We ran PBEsol on rutile MoO2 [P42/mnm] (started as rutile) and found that its largest atomic spin magnetic moment is 1.374 μ_B.
When orthorhombic Li2MnCrF7 [Imma] is calculated with PBE+U, the largest atomic spin magnetic moment is 4.670 μ_B.
We ran PBE+U on MgCoO2 [Pmn21] (+2% biaxial strain in the (010) plane, other dimensions held) and found that its largest atomic spin magnetic moment is 2.676 μ_B.
We ran PBEsol+U on orthorhombic Cu2SeSO8 [Amm2] and found that its largest atomic spin magnetic moment is 0.743 μ_B.
We ran PBE+U on monoclinic Na3MnCPO7 [P2_1/m] (under uniaxial strain of +2% in the [001] direction) and found that its largest atomic spin magnetic moment is 4.641 μ_B.
When EuNiSb [Pnma] is calculated with PBE+U, the largest atomic spin magnetic moment is 6.710 μ_B.
When MnFeCoSi [I-4] is calculated with PBE, the largest atomic spin magnetic moment is 2.470 μ_B. In experiments on MnFeCoSi (F-43m), the ordered moment is 2.22 μB (polycrystal, for Mn, 295 K, XMCD sum rules).
We ran PBEsol on a sheet of MnBr2 (+1.5% biaxial strain in its plane) and found that its largest atomic spin magnetic moment is 4.310 μ_B, its elastic strain energy is 2.282 meV/atom and its mean in-plane 2D stress (positive = tensile) is 0.622 N/m.